{"compound": "B20 CoSi", "space_group": "P213", "method": "GFN1-xTB (tight binding)", "cell volume per atom [Å³/atom]": 11}
{"compound": "C15 Be2Ta", "system": "at 3 gigapascals", "method": "r2SCAN meta-GGA", "cell volume per atom [Å³/atom]": 11}
{"compound": "Pb4GeSn3", "space_group": "P2", "method": "DFT-LDA", "cell volume per atom [Å³/atom]": 34}
{"compound": "YInO3", "space_group": "No. 155", "observed": "YInO3 (P63cm): volume 13.86 Å³/atom (diffraction)", "method": "DFT (PBEsol)", "cell volume per atom [Å³/atom]": 14}